When K₂PbCuCl₆ (space group Fm3̄m) (on the lattice of K2PbCuBr6) is calculated with DFT-PBEsol (remark: doubtful), the density of states within about 0.2 eV of the Fermi level is 0.299 states/eV per atom.
We ran r2SCAN+rVV10 on PtAgRh₃ (space group R3m) and found that its computed band gap is 0.00 eV.
We ran DFT (LDA) on RbAsF₆ (space group R3̄) and found that its electron effective mass is 0.96 m_e.
When PbCdSeTe (space group P3m1) is calculated with GLLB-SC, the computed smallest direct gap is 1.747 eV.
When cubic PbTiO₃ (started as Pm-3m) is calculated with SCAN, the energy relative to the P4mm structure is 28.62 meV/atom.
We ran DFT-PBEsol on Pt2Ni3Ge2Si3 (space group P3m1) and found that its density of states within about 0.2 eV of the Fermi level is 0.460 states/eV per atom.
We ran DFT (r2SCAN) on K₂Bi₄S₇ (space group C2/c) and found that its formation energy is -0.70 eV/atom.
We ran DFT (r2SCAN) on CuPt-ordered GaP₀.₅As₀.₅ and found that its density is 4.748 g/cm³ and its mean distance to the nearest neighbour is 2.383 Å.
We ran rev-vdW-DF2 on Sn₄C₃Ge (space group R3m) and found that its density of states within about 0.2 eV of the Fermi level is 0.218 states/eV per atom.
In the lab, TiSe2 (P-3m1) at ambient pressure shows a volume of 21.80 Å³/atom (diffraction). We ran r2SCAN+D3(BJ) on 1T-TiSe2 (space group P-3m1) (at 3 GPa) and found that its volume is 20.4 Å³/atom.
We ran AM05 on ordered Ta₀.₂₅Nb₀.₇₅N (space group Pmm2) (-1.5% biaxial strain in the (001) plane) and found that its density of states within about 0.2 eV of the Fermi level is 0.198 states/eV per atom.
We ran DFT-PBEsol on ordered Mg₀.₅Zn₀.₅O (space group P3m1) (+2% biaxial strain in the (0001) plane) (remark: doubtful) and found that its hole mass (harmonic mean over directions) is 0.706 m_e.